First-principles data

SrPbTi2O6 (P4/mmm) by hybrid DFT (HSE06) => theoretical energy band gap 3.24 eV; vs lab value: Pb0.5Sr0.5TiO3 (alloy): optical gap 3.55 eV (film)
Ge5Si7 (Pmm2) by DFT (PBEsol) (remark: doubtful) => electron effective mass m* 0.27 m_e
TaSiC2 (P63mc), uniaxially strained by -0.75% along [1-100] by DFT (PBEsol) => theoretical energy band gap 0.00 eV
Ge5Si (P-3m1), -2% (0001) biaxial strain by DFT (r2SCAN) => strain perpendicular to the (0001) plane 0.541 %
BaBrI (F-43m), at 8 GPa by rVV10 (remark: without LO-TO splitting) => maximum zone-center phonon frequency (no LO-TO splitting) 138 cm^-1
BaLi2Se2 (I4/mmm) by DFT (PBEsol) => directional harmonic mean hole mass ⟨1/mh*⟩⁻¹ 0.538 m_e
Ca2NiSi2O7 (P-421m) by PBE+U => maximum atom-resolved spin moment 1.710 μB
ordered Sc0.5Ga0.5N (C2/m) by SevenNet-l3i5 (machine-learned potential) => E_form -0.99 eV atom⁻¹
wurtzite copper(I) bromide by r2SCAN+D3(BJ) => bulk modulus K 53 GPa; vs lab value: CuBr (F-43m): bulk modulus 38.7 GPa
MoCoAl10 (R-3), +2.4% (0001) biaxial strain by DFT (PBEsol) => unit-cell edge length a 4.998 Å, c 25.47 Å, mass density 3.840 g/cm^3, avg. NN distance rNN 2.651 Å, shortest Mo–X distance (X in the first shell) 2.700 Å, longest Mo bond length in the first coordination shell 2.886 Å
boron nitride, isolated sheet by DFT-LDA => lowest optical-branch frequency at the BZ center (negative for an imaginary mode) 824.1 cm^-1
zinc-blende AlAs (F-43m), -4.5% biaxial strain in the (001) plane, other dimensions held by DFT (r2SCAN) => theoretical energy band gap 1.50 eV; vs lab value: unstrained AlAs (zincblende, F-43m): band gap 2.15 eV (300 K, indirect, excitonic gap, photoluminescence)
InAl5N5P (P3m1) by DFT-LDA => density of states within about 0.4 eV of the Fermi energy 0.104 states/eV per atom
Pb2ZrNbO6 (P4/mmm), +1.5% uniaxial strain along [110] by SevenNet-l3i5 (machine-learned potential) => elastic strain energy 1.364 meV per atom, uniaxial normal stress (compression negative) 2.028 GPa
ordered LiCaSb0.5As0.5 (Pmm2), uniaxially strained by +2.4% along [100] by DFT (PBE) => longest Ca bond length in the first coordination shell 3.485 Å, average transverse strain -0.220 %
GdCdO2Br (P21/m) by PBE+U => E_form -2.48 eV atom⁻¹
ordered VS1.5Se0.5 (P-6m2), -1.5% (0001) biaxial strain by r2SCAN+rVV10 => density of states within about 0.4 eV of the Fermi energy 0.306 states/eV per atom, degree of spin polarisation around EF -24.42 %, maximum atom-resolved spin moment 0.979 μB
vanadium disulfide (Pa-3) by hybrid DFT (HSE06) => maximum atom-resolved spin moment 2.307 μB
yttrium orthoaluminate (Imma), +1% (001) biaxial strain by DFT (PBEsol) => longest Al bond length in the first coordination shell 1.932 Å, strain perpendicular to the (001) plane -0.560 %
VPd3Ni2SiGe2 (Pm), -2.4% biaxial strain in the (001) plane by SevenNet-0 (machine-learned potential) (remark: doubtful: it relaxed to a cell whose proportions differ from the given one's by over 8%) => elastic strain energy 7.827 meV per atom, direction-averaged in-plane stress σip (positive for tension) -3.878 GPa
AlCdInO4 (R3m) by MACE-MPA-0+D3(BJ) (machine-learned potential) => E_form -2.09 eV atom⁻¹
LaBiSc2O6 (P-3m1) by DFT (PBE) => directional harmonic mean hole mass ⟨1/mh*⟩⁻¹ 1.661 m_e
Ta5NbN6 (Imm2), +0.8% biaxial strain in the (001) plane by DFT (PBE) => atomic volume 11.7 Å3/atom
vanadium pentoxide (Pmmn), uniaxially strained by -1% along [100] by DFT-LDA => atomic volume 11.6 Å3/atom; vs lab value: unstrained V2O5 (Pmmn): volume 12.80 Å³/atom (292 K, diffraction)
Cu2MnGaSe4 (I-4), -0.8% (001) biaxial strain by PET-OMat-S (machine-learned potential) => elastic strain energy 0.469 meV per atom, direction-averaged in-plane stress σip (positive for tension) -0.418 GPa
Zn3S2Se (I-4m2), (001) plane strained biaxially by -1.5%, remaining dimensions unchanged by PET-OMAD-S (machine-learned potential) => elastic strain energy 4.570 meV per atom, direction-averaged in-plane stress σip (positive for tension) -2.492 GPa
ordered Ge2.5Si0.5N4 (F-43m), +2% (111) biaxial strain by DFT (PBE) => electron effective mass m* 0.34 m_e
antimony telluride (R-3m), under 1 GPa by PBE+D3 => atomic volume 31.9 Å3/atom; vs lab value: Sb2Te3 (R-3m) at ambient pressure: volume 31.24 Å³/atom (diffraction)
MgZnNF (P-6m2) by DFT (PBE) (remark: without LO-TO splitting) => maximum zone-center phonon frequency (no LO-TO splitting) 412 cm^-1
PtZrTiS6, isolated sheet by GLLB-SC => directional harmonic mean hole mass ⟨1/mh*⟩⁻¹ 0.442 m_e
BaTi2HfO6 (P4/mmm), on the lattice of SrTi2HfO6 by DFT (PBE) => density of states within about 0.2 eV of the Fermi energy 0.472 states/eV per atom
trigonal Te (P3121) by DFT-LDA (remark: doubtful) => polycrystalline shear modulus in the Voigt-Reuss-Hill approximation 25.72 GPa, Young's modulus (Voigt–Reuss–Hill average) 63.92 GPa, C11 61.21 GPa, C12 15.53 GPa, C13 37.91 GPa, C33 95.17 GPa; vs lab value: shear modulus 16 GPa (trigonal), Young's modulus 41.2 GPa (A8), C11 32.7 GPa (trigonal, single crystal), C12 8.6 GPa (trigonal, single crystal, constant electric field), C13 24.5 GPa (single crystal), C33 70.8 GPa (single crystal)